Simulation summary

| Compound | Space group | System | Method | Remark | Formation energy per atom [eV per atom] | experiment |
|---|---|---|---|---|---|---|
| TiGeC2 | P63mc | - | PBEsol | - | 0.2 | - |
| Ga<sub>5</sub>AlN<sub>5</sub>P | P3m1 | - | LDA | doubtful: it includes the strain energy of another functional's geometry | -0.7 | - |
| platinum nickel germanide PtNiGe<sub>2</sub> | P2<sub>1</sub>/m | - | vdW-DF-cx | - | -0.3 | - |
| silver tantalum niobium oxide Ag<sub>2</sub>TaNbO<sub>6</sub> | C2 | - | PBEsol | - | -2.0 | - |
| L12 Pt3Fe | Pm-3m | - | PET-OMat-S (machine-learned potential) | - | -0.2 | formation enthalpy -82.6 kJ/mol (give or take 0.024) |
| sodium lithium tantalum oxide NaLiTa<sub>2</sub>O<sub>6</sub> | R3 | - | optB88-vdW | doubtful: it includes the strain energy of another functional's geometry | -3.0 | - |
| strontium lead niobium oxide Sr<sub>2</sub>PbNbO<sub>6</sub> | Fm-3m | - | LDA | - | -2.6 | - |
| cobalt platinum nickel germanide CoPt<sub>2</sub>NiGe<sub>4</sub> | Pm | - | LAK | doubtful: it includes the strain energy of another functional's geometry | -0.2 | - |
| TiMoRu2 | P4/mmm | - | PBE | - | -0.3 | - |
| Sc<sub>3</sub>InS<sub>3</sub>Se<sub>3</sub> | R3m | - | PET-OMAD-S+D3(BJ) (machine-learned potential) | - | -1.5 | - |
| gallium aluminum nitride GaAlN<sub>2</sub> | P3m1 | P3m1 order with 38% unlike pairs | LDA | doubtful: it includes the strain energy of another functional's geometry | -1.4 | - |
| potassium zinc chloride K<sub>3</sub>ZnCl<sub>5</sub> | I4/mcm | - | PBE | doubtful: it includes the strain energy of another functional's geometry | -1.7 | - |
| K2CrAgBr6 | Fm-3m | - | PET-OMat-S (machine-learned potential) | - | -1.2 | - |
| Pt<sub>3</sub>NiGe<sub>2</sub>Si<sub>2</sub> | Pm | - | PBEsol | doubtful: it includes the strain energy of another functional's geometry | -0.6 | - |
| Cd<sub>5</sub>MgS<sub>2</sub>Se<sub>4</sub> | P3m1 | - | PBE+D3 | - | -0.8 | - |
| Ge<sub>2</sub>Al<sub>2</sub>S<sub>5</sub> | P-3m1 | - | rev-vdW-DF2 | - | -0.8 | - |